Calculations on CuAgCdSnSSe3 (P1) with GGA-PBEsol yield a bulk modulus of 60 GPa.

With HSE, we obtain for InBiS2 (P2/c) a density of states within about 0.2 eV of the Fermi level of 0.102 states/eV per atom.

Experimentally, ScAl3 (Pm-3m) has a shear modulus of 68.4 GPa (polycrystal, ultrasonic pulse echo) and a Young's modulus of 166 GPa (295 K). With r²SCAN, we obtain for L12 ScAl3 a density of states within about 0.4 eV of the Fermi level of 0.306 states/eV per atom, a shear modulus (Hill average) of 80.12 GPa, a Young's modulus (Hill average) of 187.3 GPa, an elastic constant C11 of 198.2 GPa, an elastic constant C12 of 42.39 GPa and an elastic constant C44 of 81.63 GPa.

Calculations on TaTiMo2Si4 (Pm) with GGA-PBEsol yield an elastic Debye temperature of 513.6 K.